Calculated properties

formula, symmetry, case, method, V/N [Å³ per atom], experiment
TiNbCSi, R3m, at 10 GPa, SevenNet-l3i5 (machine-learned potential), 13, -
ordered Sn₀.₅Ge₀.₅O₂, Cmmm, -, DFT (PBEsol), 11, -
ZrWSn₂Se₄S₄, C2/m, (100) in-plane biaxial strain of +1.5%, MACE-MPA-0 (machine-learned potential), 26, -
Zr₃Al₃C₅, P6₃/mmc, (11-20) in-plane biaxial strain of -1.2%, PET-OMat-S (machine-learned potential), 12, -
HfTi4Nb2N7, R3m, -, DFT (PBE), 10, -
HfTi₂N₃, C2/m, Immm-type ordering, DFT (PBE), 10, -
LiAgF2, R-3m, -, DFT (PBEsol), 12, -
TiSn₃S₄Se₄, P3m1, -1% uniaxial strain parallel to [0001], PBE+D3(BJ), 23, -
B2 IrAl, Pm-3m, -, DFT (r2SCAN), 13, -
brookite (titanium dioxide), -, (010) in-plane biaxial strain of +0.8%, GFN1-xTB (tight binding), 10, unstrained TiO2 (Pbca): volume = 10.72 Å³/atom (diffraction)
ordered Sc₀.₅Ga₀.₅N, P3m1, -, PW91, 13, -
Cd₄HgZnS₆, Cm, pressure: 4 GPa, revPBE+D3(BJ), 23, -
La2CoIrO6, P21/c, -, PBE+U, 13, -
LaH₂F, P6/mmm, +0.8% uniaxial strain parallel to [11-20], DFT (PBEsol), 17, -
In₂AlBi₃, P3m1, -, DFT (PBEsol), 36, -
rock-salt TiC, Fm-3m, +3% biaxial strain in the (111) plane, DFT (r2SCAN), 11, unstrained TiC (Fm-3m): volume = 10.13 Å³/atom (diffraction)
KLaHf2O6, P4/mmm, at 1.5 GPa, DFT (PBEsol), 13, -
RbKSn₂O₃, R-3m, (0001) in-plane biaxial strain of +0.5%, SevenNet-0+D3(BJ) (machine-learned potential), 22, -
V₂HfCN₂, P3m1, -, DFT (PBE), 10, -
MoSbBr, P-6m2, -, PBE+D3(BJ), 22, -
rock-salt TiN, Fm-3m, +1.6% biaxial strain in the (111) plane, DFT (PBE), 10, unstrained TiN (Fm-3m): volume = 9.51 Å³/atom (diffraction)
Hf₃Nb₂Cr₃N₈, Pm, -, MACE-MPA-0 (machine-learned potential), 10, -
ordered HfS₁.₇₅Se₀.₂₅, R3m, -, MACE-MPA-0 (machine-learned potential), 24, -
IrPdNiSi6, Imm2, -, optB88-vdW, 15, -